{"formula": "As1 Cs1 Li4 P1 Rb1", "sg": "Pmm2", "xc": "DFT (PBEsol)", "wavenumber of the lowest-lying optical phonon at the Brillouin zone centre (negative if imaginary) [cm^-1]": 39.25}
{"formula": "Li2Ca2PAs", "sg": "P-6m2", "xc": "r2SCAN+D3(BJ)", "remark": "doubtful: it includes the strain energy of another functional's geometry", "ΔEf [eV per atom]": -1.2}
{"formula": "10H-ZnS", "case": "biaxially strained by -0.75% in the (112̄0) plane", "xc": "Stillinger-Weber (force field)", "V/N [Å^3/atom]": 20, "experiment": "unstrained ZnS (10-layer polytype, P63mc): volume 19.76 Å³/atom (diffraction)"}
{"formula": "Cs2NaTaSe4", "sg": "I-42m", "xc": "SCAN", "calculated VBM–CBM gap [eV]": 2.4}
{"formula": "Cs2 F1 Nb1 O3", "sg": "I4mm", "xc": "r2SCAN+D3(BJ)-ATM", "remark": "doubtful: it includes the strain energy of another functional's geometry", "ΔEf [eV per atom]": -2.8}
{"formula": "Cd1 In1 P1 Te1", "sg": "R3m", "xc": "SCAN+rVV10", "ΔEf [eV per atom]": -0.3}
{"formula": "half-Heusler TaPtGa", "xc": "HSE06 hybrid DFT", "calculated Eg^dir [eV]": 1.646}
{"formula": "L12 Au₃Ni", "sg": "Pm3̄m", "xc": "MACE-MPA-0 (machine-learned potential)", "wavenumber of the lowest-lying optical phonon at the Brillouin zone centre (negative if imaginary) [cm^-1]": 76.75}
{"formula": "Cu1 Ru1 Y1", "sg": "Imma", "case": "ε_biax = +2% in the (001) plane, all other strains zero", "xc": "DFT (PBEsol)", "remark": "without LO-TO splitting", "highest Γ-point phonon frequency [cm^-1]": 240}
{"formula": "Cd1 La1 Zn1 Zr1", "sg": "I4/mmm", "xc": "r2SCAN meta-GGA", "average DOS within approximately ±0.2 eV of the Fermi level [states/eV per atom]": 0.856}
{"formula": "Ba1 Rh2 Zn1", "sg": "R3̄m", "xc": "r2SCAN+D3(BJ)", "average DOS within approximately ±0.2 eV of the Fermi level [states/eV per atom]": 0.566, "average vF [10⁵ m/s]": 2.562}
{"formula": "Al1 Co3 Mn2", "sg": "Cmmm", "case": "biaxially strained by +0.75% in the (100) plane", "xc": "HSE06 hybrid DFT", "V/N [Å^3/atom]": 14}
{"formula": "Sr1 Te3", "sg": "P4/mbm", "xc": "HSE06 hybrid DFT", "remark": "doubtful: the cell's symmetry or starting geometry may have kept it from a lower structure", "calculated Eg^dir [eV]": 1.331}
{"formula": "GaY2ScN4", "sg": "Cm", "xc": "r2SCAN+rVV10", "effective mass of electrons [m0]": 0.34}
{"formula": "Hf2 Ti1 V1", "sg": "F4̄3m", "xc": "PBEsol+DMFT", "calculated VBM–CBM gap [eV]": 0.0}
{"formula": "Hf3 In1 N4", "sg": "Pm3̄m", "xc": "DFT-LDA", "V/N [Å^3/atom]": 11}
{"formula": "B3Al2As4Sb", "sg": "R3m", "xc": "r2SCAN meta-GGA", "remark": "without LO-TO splitting", "highest Γ-point phonon frequency [cm^-1]": 664}
{"formula": "Fe1 Ru1 Ta1 Zn1", "sg": "Imm2", "xc": "HISS", "average DOS within approximately ±0.4 eV of the Fermi level [states/eV per atom]": 0.213, "spin polarization near EF [%]": 6.52, "highest spin magnetic moment among all atomic sites [μB]": 2.422}
{"formula": "S", "sg": "P3₂21", "xc": "HSE06+BSE", "Eb^exc of the direct-exciton ground state [eV]": 0.765, "excitation energy of the lowest-lying bright excitonic state [eV]": 3.001, "index of refraction at 589 nm (excitons included)": 2.603, "experiment": "S (amorphous): refractive index 1.998 (at 589 nm, 298 K)"}
{"formula": "Cd1 Pt4", "sg": "R3̄m", "xc": "PET-OMAD-S (machine-learned potential)", "C44 [GPa]": 38.83, "Hill-averaged Poisson ratio": 0.398, "longitudinal wave speed cL in a polycrystal [km/s]": 3.853, "transverse elastic wave velocity in the polycrystal [km/s]": 1.589, "θD from elastic constants [K]": 214.2}
{"formula": "In4NAs2P", "sg": "P3m1", "xc": "DFT (PBEsol)", "wavenumber of the lowest-lying optical phonon at the Brillouin zone centre (negative if imaginary) [cm^-1]": 31.92}
{"formula": "Cd2 Hg4 S1 Se2 Te3", "sg": "P1", "xc": "HSE06 hybrid DFT", "calculated VBM–CBM gap [eV]": 0.4}
{"formula": "Nb3 Pt1 Ta1", "sg": "Cmmm", "xc": "PET-MAD-S 1.6 (machine-learned potential)", "ΔEf [eV per atom]": -0.2}
{"formula": "wurtzite AlP", "xc": "r2SCAN meta-GGA", "V/N [Å^3/atom]": 20}
{"formula": "Al4 As2 Bi3 Ga1", "sg": "I4̄m2", "xc": "DFT (PBEsol)", "C44 [GPa]": 31.61, "Hill-averaged Poisson ratio": 0.284, "longitudinal wave speed cL in a polycrystal [km/s]": 3.895, "transverse elastic wave velocity in the polycrystal [km/s]": 2.140, "θD from elastic constants [K]": 233.7}
{"formula": "Pd3 Ti1", "sg": "I4/mmm", "xc": "DFT-LDA", "V/N [Å^3/atom]": 14, "experiment": "Pd3 Ti1 (Pm-3m): volume 13.94 Å³/atom (diffraction)"}
{"formula": "Pb1 S4 Sr3", "sg": "P4/mmm", "xc": "DD-r2SCANH", "calculated Eg^dir [eV]": 2.429}
{"formula": "Co1 Fe1 S2", "sg": "P4̄m2", "xc": "DFT-LDA", "average DOS within approximately ±0.4 eV of the Fermi level [states/eV per atom]": 0.508, "enthalpy of mixing ΔH_mix from the P4/nmm end members FeS and CoS [meV per atom]": -45.75}
{"formula": "C2 Ge1 Si1", "sg": "R3m", "case": "under uniaxial strain of +0.5% in the [0001] direction", "xc": "r2SCAN meta-GGA", "average Poisson strain [%]": -0.031}
{"formula": "Pd", "case": "uniaxial [111] strain of +1.6%, laterally clamped", "xc": "r2SCAN meta-GGA", "average nearest-neighbor distance [Å]": 2.764, "minimum first-shell distance around Pd [Å]": 2.764, "largest Pd–ligand distance in the first coordination shell [Å]": 2.793}
{"formula": "Pt1 Ti1 Y1", "sg": "P4/nmm", "case": "in the YScPt lattice", "xc": "AM05", "average DOS within approximately ±0.2 eV of the Fermi level [states/eV per atom]": 1.088}
{"formula": "Bi3 Fe2 Ni2 Sb1 Zr4", "sg": "C2", "xc": "PET-OMat-S (machine-learned potential)", "wavenumber of the lowest-lying optical phonon at the Brillouin zone centre (negative if imaginary) [cm^-1]": 69.72}